Calculated properties

Calculations on SrCaZnGa in Amm2 with LDA yield a computed band-gap energy of 0.00 eV. With HSE, we obtain for Hf2TiZrN4 in P2/m, monoclinic (in the unit cell of Hf2TiNbN4) a computed band-gap energy of 0.00 eV. Calculations on Cs5AgBr4 in I4/mmm, tetragonal with HSE yield a computed band-gap energy of 1.98 eV. With r2SCAN0+SOC, we obtain for Au2CdSiSeTe3 in Cm, monoclinic (in the unit cell of Ag2CdSiSeTe3) a computed band-gap energy of 0.96 eV. With MS2, we obtain for InNbO3 in P4mm (remark: doubtful: the result may owe much to the strain of another method's geometry) a computed band-gap energy of 1.17 eV. Calculations on SiBr3 in R-3, rhombohedral (at 4 GPa) with HSE06+D3 yield a computed band-gap energy of 5.05 eV. Calculations on Zn4SSe3 in P-43m (at 4 GPa) with DD-r2SCANH yield a computed band-gap energy of 3.12 eV. Calculations on GeO2 in I41/amd with DD-PBE0 yield a computed band-gap energy of 5.16 eV. In experiments on GeO2 (rutile, P42/mnm), the band gap is 4.68 eV. Calculations on Zn3S2Se in Imm2 with GW (G0W0 from HSE06) yield a computed band-gap energy of 3.47 eV. Calculations on Cd4MgBeSe5Te in Cm, monoclinic with HSE yield a computed band-gap energy of 1.77 eV. Calculations on Pb6CdSTe6 in R3m, rhombohedral (+1.5% (0001) biaxial strain, out-of-plane dimension fixed) with GGA-PBEsol yield a computed band-gap energy of 0.55 eV. Calculations on Ti2MnTl in P4/mmm, tetragonal with HSE (remark: doubtful: it relaxed to a cell whose proportions differ from the given one's by over 8%) yield a computed band-gap energy of 0.00 eV. With LDA, we obtain for AgSnF6 in P-1, triclinic (remark: doubtful) a computed band-gap energy of 0.00 eV. Calculations on Mg4ZnO5 in I4/mmm, tetragonal (at 12 GPa) with HSE yield a computed band-gap energy of 5.06 eV. With PBEsol+DMFT, we obtain for RbCoSe2 in I-4m2, tetragonal a computed band-gap energy of 0.00 eV. With TASK, we obtain for cubic Na3PSe4 in I-43m, cubic a computed band-gap energy of 2.37 eV. With GW (G0W0 from PBE), we obtain for CsIO3 in R3m, rhombohedral a computed band-gap energy of 5.03 eV. As measured, CsIO3 (R3m) has a band gap of 4.2 eV (powder). With r²SCAN, we obtain for SrGeP2O8 in C2/m, monoclinic (uniaxial strain ε = +1% along [010]) a computed band-gap energy of 5.17 eV. With HSE, we obtain for zinc-blende BP (uniaxial strain ε = -3.6% along [001]) a computed band-gap energy of 1.30 eV. As measured, unstrained BP (zinc blende, F-43m) has a band gap of 2.0 eV. With HSE, we obtain for Al4SnSiSe2 in I-4, tetragonal a computed band-gap energy of 1.50 eV. Calculations on wurtzite InN in P63mc with r²SCAN (remark: doubtful: the gap is so narrow that the bands may be crossed or inverted) yield a computed band-gap energy of 0.08 eV. Experiment gives it a band gap of 0.7 eV (wurtzite, 298 K, approximate). With HSE, we obtain for CrP2 in P63/mmc, hexagonal a computed band-gap energy of 0.68 eV. Calculations on Ag3VS2Te2 in Cmm2, orthorhombic with mBEEF yield a computed band-gap energy of 0.61 eV. Calculations on W2MoGeC4 in P3m1, trigonal (+1% (11-20) biaxial strain, out-of-plane dimension fixed) with LDA yield a computed band-gap energy of 0.00 eV. With DSH, we obtain for AgTaO3 in R-3, rhombohedral a computed band-gap energy of 5.14 eV. Calculations on δ-TiN (+1.5% (001) biaxial strain, out-of-plane dimension fixed) with HSE yield a computed band-gap energy of 0.00 eV. In the lab, unstrained TiN (rock-salt (B1), Fm-3m) shows a band gap of 0 eV (a metal, no gap). Calculations on W2TaMo3 in P4mm, tetragonal with HSE yield a computed band-gap energy of 0.00 eV. Calculations on ZrPtIn5 in P4/mmm, tetragonal with HSE yield a computed band-gap energy of 0.00 eV. Calculations on In2PAs in P3m1 (+1.2% biaxial strain in the (0001) plane) with HSE yield a computed band-gap energy of 0.55 eV. With GGA-PBEsol, we obtain for Li4AgCl5 in R3m a computed band-gap energy of 2.66 eV. Calculations on T2-MgAl2C2 in P-3m1 with GGA-PBEsol yield a computed band-gap energy of 1.65 eV. Calculations on beta-Si3N4 in P63/m, hexagonal with PBEsol+D3(BJ) yield a computed band-gap energy of 4.07 eV. In the lab, Si3N4 (amorphous) shows a band gap of 4.8 eV (photoelectron spectroscopy).